First-principles data

Task: estimate the r2SCAN meta-GGA result for Li$_{2}$ZnS$_{2}$ (lithium zinc sulfide) (P3m1) (NM calculation).
Answer: mean atomic volume 16.5 Å³ per atom

Q: What does r2SCAN+rVV10 give for CsNaSe (cesium sodium selenide) (P4/nmm)?
A: The ΔE$_{f}$ is -1.34 eV atom⁻¹.

Task: estimate the r2SCAN meta-GGA result for intermetallic Na$_{4}$AgSn$_{4}$ (I4$_{1}$/a).
Answer: magnetic moment per atom 0.00 μ_B/atom

Q: What does r2SCAN meta-GGA give for LuCdB (lutetium cadmium boride) (P$\bar{3}$m1)?
A: The mean atomic volume is 17.3 Å³ per atom.

Task: estimate the r2SCAN meta-GGA result for intermetallic TiCo$_{2}$Al$_{5}$ (I4/mmm).
Answer: mean atomic volume 13.5 Å³ per atom

Task: estimate the r2SCAN meta-GGA result for Ni6GaP2 (P-62m).
Answer: volumetric mass density 7.97 g/cc, cohesion energy 4.59 eV atom⁻¹ and D(E$_{F}$) 0.226 per eV per atom

Task: estimate the r2SCAN+U result for K$_{3}$Cu$_{3}$Mn$_{2}$O$_{10}$ (potassium copper manganese oxide) (Cm).
Answer: maximum atomic magnetic moment μ$_{max}$ 2.66 Bohr magnetons, μ_0M_s 0.00 T and energy of the lowest non-ferromagnetic order relative to the ferromagnetic state -43 meV per magnetic atom

Task: estimate the r2SCAN meta-GGA result for K$_{3}$Cu$_{2}$O$_{4}$ (potassium copper oxide) (Cmcm).
Answer: mean atomic volume 16.4 Å³ per atom

Q: What does DFT (PBE) give for Na$_{2}$LiAlF$_{6}$ (sodium lithium aluminum fluoride) (P2$_{1}$/c)?
A: The volumetric mass density is 2.92 g/cc, the signed distance to the hull of all other phases (positive above) is 14 meV per atom and the cohesion energy is 4.57 eV atom⁻¹.

Q: What does r2SCAN meta-GGA give for LiBaVO$_{4}$ (lithium barium vanadium oxide) (C2/m)?
A: The magnetic moment per atom is 0.00 μ_B/atom.

Task: estimate the HSE06 hybrid DFT result for ilmenite-type zinc metagermanate (R$\bar{3}$).
Answer: magnetic moment per atom 0.00 μ_B/atom

Task: estimate the r2SCAN meta-GGA result for intermetallic MnFeCo$_{3}$ (I4mm).
Answer: theoretical E$_{g}$ 0.00 eV

Q: What does DFT (PBE) give for BaFeNiAs2 (I-4m2)?
A: The mean atomic volume is 20.5 Å³ per atom.

Task: estimate the PET-MAD, by classical dynamics at 300 K result for SrY$_{2}$BeO$_{5}$ (strontium yttrium beryllium oxide) (I4/mcm) (temperature: 2400).
Answer: α$_{L}$(300 K) from MD with a universal MLIP 13.6 ppm/°C

Task: estimate the r2SCAN meta-GGA result for CsSrSb (cesium strontium antimonide) (P4/nmm).
Answer: volumetric mass density 3.91 g/cc, signed distance to the hull of all other phases (positive above) -69 meV per atom and cohesion energy 2.68 eV atom⁻¹

When Cs2HgSe2 (Pbam) is measured, the band gap is 2.9 eV (powder, diffuse reflectance).
Q: What does DFT (PBE) give for Cs$_{2}$HgSe$_{2}$ (cesium mercury selenide) (Pbam)?
A: The theoretical smallest valence-to-conduction band separation at the same k-point is 1.85 eV.

In experiments on ErCrO3 (Pnma), the ordered moment is 5.2 μB (orthorhombic perovskite, for Er, neutron diffraction).
Task: estimate the r2SCAN+U result for ErCrO$_{3}$ (erbium chromite) (Pnma) (remark: 4f moments left out).
Answer: maximum atomic magnetic moment μ$_{max}$ 2.37 Bohr magnetons, μ_0M_s 0.00 T and energy of the lowest non-ferromagnetic order relative to the ferromagnetic state -22 meV per magnetic atom

Task: estimate the r2SCAN meta-GGA result for Y$_{2}$ScGe$_{2}$ (yttrium scandium germanide) (Immm).
Answer: magnetic moment per atom 0.00 μ_B/atom

As measured, LiBr (Fm-3m) has a bulk modulus of 24.3 GPa (isothermal, static compression).
Task: estimate the r2SCAN meta-GGA result for wurtzite lithium bromide.
Answer: bulk modulus K 21 GPa

Q: What does DFT (PBE) give for Ca$_{3}$Fe$_{2}$O$_{6}$ (calcium iron oxide) (I4/mmm)?
A: The ΔE$_{f}$ is -2.21 eV atom⁻¹.

Task: estimate the r2SCAN+U result for Al$_{2}$TiVO$_{6}$ (aluminum titanium vanadium oxide) (P1).
Answer: mean atomic volume 9.5 Å³ per atom

Q: What does DFT (PBEsol) give for KNiSe (potassium nickel selenide) (P6$_{3}$/mmc)?
A: The theoretical E$_{g}$ is 0.00 eV.

Task: estimate the r2SCAN meta-GGA result for Th$_{3}$Ir$_{4}$Si$_{4}$ (thorium iridium silicide) (Immm).
Answer: mean atomic volume 19.1 Å³ per atom

Q: What does DFT (PBE) give for Ti3Ni3Si2B (P-62m)?
A: The magnetic moment per atom is 0.00 μ_B/atom.

Measurements on MoS2 (P63/mmc) find a cohesive energy of 5.18 eV per atom. Measurements on MoS2 (hexagonal, P63/mmc) find a density of 4900 kg/m³ (natural molybdenite).
Q: What does DFT (PBE) give for MoS$_{2}$ (molybdenum disulphide) (Pm)?
A: The volumetric mass density is 4.54 g/cc, the signed distance to the hull of all other phases (positive above) is 120 meV per atom, the cohesion energy is 4.92 eV atom⁻¹ and the D(E$_{F}$) is 0.07 per eV per atom.

Q: What does r2SCAN meta-GGA give for LiCaIr$_{4}$B$_{4}$ (lithium calcium iridium boride) (F222)?
A: The rigidity modulus is 56 GPa and the Young's modulus E is 153 GPa.

Task: estimate the DFT (PBE) result for KCrOF2 (Pmma).
Answer: mean atomic volume 12.7 Å³ per atom

Task: estimate the DFT (PBE) result for intermetallic Sr$_{2}$MgBi$_{2}$ (Cmc2$_{1}$).
Answer: magnetic moment per atom 0.00 μ_B/atom

Task: estimate the r2SCAN meta-GGA result for AcNbO4 (P2/c).
Answer: magnetic moment per atom 0.00 μ_B/atom

Q: What does HSE06 hybrid DFT give for LiAgO (I4/mmm)?
A: The theoretical E$_{g}$ is 2.39 eV.

Q: What does r2SCAN meta-GGA give for As$_{3}$Hg$_{2}$Li$_{5}$Se$_{12}$ (Pc)?
A: The Se Bader charge is -0.60 e.

Task: estimate the r2SCAN meta-GGA result for PaRu$_{2}$Si$_{2}$ (protactinium ruthenium silicide) (I4/mmm).
Answer: ΔE$_{f}$ -0.89 eV atom⁻¹